Simulation summary

| formula | symmetry | system | lab value | theory | remark | result |
|---|---|---|---|---|---|---|
| O3 Rb1 | P2<sub>1</sub>/c, monoclinic | - | a = 6.441 Å (single crystal, 248 K, single-crystal X-ray diffraction, on the paper's own axes) | DFT (PBEsol) | - | lattice parameter a 6.579 Å; cell parameter along the b axis 5.656 Å; length of lattice vector c 8.866 Å; crystal density 3.200 g/cm^3; average nearest-neighbor distance 1.738 Å; angle β between the conventional lattice vectors a and c 122.9 ° |
| MgBeZn2Te4 | P3m1 | (11-20) surface, 10.6 Å film | - | HISS | - | theoretical lowest direct band-gap energy E<sub>dir</sub> 3.354 eV |
| RuPdGa2 | - | (110) film, about 9 Å thick | - | HSE06 hybrid DFT | - | theoretical E<sub>g</sub> 0.00 eV |
| Al1 Cu5 Zn2 | - | film, in (100) orientation,, about 7 Å thick ({110} on the underlying tetragonal axes), with Ga for the outermost Al | - | GAM | doubtful | average DOS within approximately ±0.2 eV of the Fermi level 0.369 states/eV per atom |
| Al2 C2 Cr1 Ti3 | P3m1, trigonal | neutral titanium vacancy (site 1 of 3), 32-atom cell | - | mBEEF | doubtful | cell spin magnetic moment 4.379 μ_B |
| Nb4 Rh1 Ta3 | P4/mmm, tetragonal | - | - | HSE06 hybrid DFT | doubtful: it includes the strain energy of another functional's geometry | formation energy per atom -0.16 eV atom⁻¹ |
| Ba4Bi2S | C2/m | - | - | DFT (PBEsol) | - | theoretical energy gap between occupied and unoccupied states 0.168 eV |
| C1 Ti2 | I4<sub>1</sub>/amd, tetragonal | tin atom occupying a titanium lattice site, 1 in 16 | - | r2SCAN meta-GGA | - | average DOS within approximately ±0.4 eV of the Fermi level 0.528 states/eV per atom |
| Ba4 Hf1 O8 Zr1 | Cmmm, orthorhombic | - | - | DFT (PBEsol) | - | theoretical E<sub>g</sub> 3.20 eV |
| Ag2 Cs2 Hf1 Se4 | C222, orthorhombic | neutral hafnium vacancy, 36-atom cell | - | r2SCAN-L | - | cell spin magnetic moment 2 μ_B; highest spin magnetic moment among all atomic sites 0.224 μ_B |
| Bi1 Mg1 P1 Sr2 | Cmc2<sub>1</sub>, orthorhombic | - | - | DFT (PBEsol) | - | bulk modulus B 38 GPa |
| double perovskite Sr<sub>2</sub>AlTaO<sub>6</sub> | - | indium atom occupying a tantalum lattice site, 1 in 4 | - | r2SCAN meta-GGA | doubtful | cell spin magnetic moment 1.991 μ_B |